With mBEEF, we obtain for Pt2CuB (space group #164) a volume of 12.8 Å³ per atom.
Calculations on NbRu3B (space group #221) with rev-vdW-DF2 yield a volume of 13.4 Å³ per atom.
With r²SCAN, we obtain for Al2BiSbO8 (space group Cmmm) a volume of 10.7 Å³ per atom.
Calculations on Pb2GeSi9 (space group #156) with OFR2 yield a volume of 22.8 Å³ per atom.
Calculations on In4PAsSb2 (space group #160) (at 0.5 GPa) with PBEsol yield a volume of 30.3 Å³ per atom.
In experiments on unstrained Sn (I41/amd), the volume is 27.05 Å³/atom (diffraction). Calculations on β-tin (+3% uniaxial strain along [110]) with r²SCAN yield a volume of 27.9 Å³ per atom.
Calculations on BaHfAs2O8 (space group C2/m) (at 8 GPa) with r²SCAN yield a volume of 13.7 Å³ per atom.
Calculations on Sc3SeTe2 (space group #71) with LDA yield a volume of 22.3 Å³ per atom.
With HSE06, we obtain for La3In2 (space group #71) (-1.2% biaxial strain in the (010) plane) a volume of 31.9 Å³ per atom.
With HSE12, we obtain for Rb2CdF4 (space group I4/mmm) a volume of 19.6 Å³ per atom.
Calculations on Sc3Ru2Ir (space group #123) with r²SCAN yield a volume of 16.3 Å³ per atom.
With PBEsol+D3(BJ), we obtain for Cs5AgCl4 (space group #139) (-0.8% uniaxial strain along [001]) a volume of 39.8 Å³ per atom.
Calculations on HfNi4Au (space group F-43m) with r²SCAN-L yield a volume of 13.0 Å³ per atom.
With PBEsol, we obtain for AlBN2 (space group #156) (-1% biaxial strain in the (0001) plane) a volume of 8.1 Å³ per atom.
Calculations on Ti2ZrS4Se2 (space group #156) (+1% biaxial strain in the (0001) plane) with rVV10 yield a volume of 22.0 Å³ per atom.
In the lab, NbN (P-6m2) at ambient pressure shows a volume of 10.44 Å³/atom (diffraction). With LDA, we obtain for WC-type niobium nitride (at 2.5 GPa) a volume of 10.3 Å³ per atom.